crystal & symmetry & system & theory & work function Φ [eV] & experiment \\
\hline
tetragonal Al2RhNi & P4/mmm & (103) face, non-spin-polarized & r2SCAN meta-GGA & 4.5 & - \\
monoclinic Pd7Ca3Si4 & C2/m & (111) face & r2SCAN meta-GGA & 3.7 & - \\
cubic BiInTi6 & Pm-3 & (111) face & r2SCAN meta-GGA & 3.7 & - \\
tetragonal Al2Pd2La & P4/nmm & (112) face & r2SCAN+rVV10 & 3.7 & - \\
trigonal In2Ag3 & P-3m1 & (01-12) face & r2SCAN meta-GGA & 4.4 & - \\
monoclinic Sc4Te4Se & C2/m & (31-2) face & r2SCAN meta-GGA & 3.8 & - \\
cubic Ni27CrSi26 & Pm-3m & (110) face & r2SCAN meta-GGA & 4.8 & - \\
cubic Al3Ga & Pm-3m & (221) face & r2SCAN meta-GGA & 4.1 & - \\
rhombohedral Pd2Te3 & R-3m & (0001) face & r2SCAN+rVV10 & 4.9 & - \\
trigonal Sn2AgTe3 & P-3m1 & (01-13) face & r2SCAN+rVV10 & 4.8 & - \\
monoclinic AuCo2Te4 & C2/m & (103) face, non-spin-polarized & r2SCAN+rVV10 & 4.7 & - \\
ZrPd2Cu & I4/mmm & (110) surface & r2SCAN meta-GGA & 4.0 & - \\
tetragonal Ga2Pd8Te & P4/mmm & (112) face & r2SCAN meta-GGA & 4.7 & - \\
orthorhombic Pd5Hf & Cmmm & (151) face & r2SCAN+rVV10 & 4.6 & - \\
tetragonal MnSi2 & P4/mmm & (101) face & r2SCAN meta-GGA & 4.3 & - \\
monoclinic Nb2O3 & C2/c & (31-1) face & r2SCAN meta-GGA & 4.0 & - \\
tetragonal ScGeO & P4/nmm & (101) face & r2SCAN meta-GGA & 4.3 & - \\
tetragonal Ga2InIr3 & P4/mmm & (001) face & r2SCAN meta-GGA & 3.8 & - \\
orthorhombic Zn6Ag6Mg & Immm & (011) face & r2SCAN meta-GGA & 4.2 & - \\
cubic Mg & P4132 & (100) face & r2SCAN+rVV10 & 3.7 & Mg (P63/mmc): work function = 3.66 eV \\
monoclinic ZnNi8Si2 & C2/m & (20-1) face, non-spin-polarized & r2SCAN meta-GGA & 4.6 & - \\
hexagonal Ti2CS & P63/mmc & (0001) face & r2SCAN+rVV10 & 5.3 & - \\
orthorhombic Ir2Sm2Ge & Immm & (001) face & r2SCAN meta-GGA & 2.2 & - \\
orthorhombic NiMnSi & - & (101) face & r2SCAN meta-GGA & 4.3 & - \\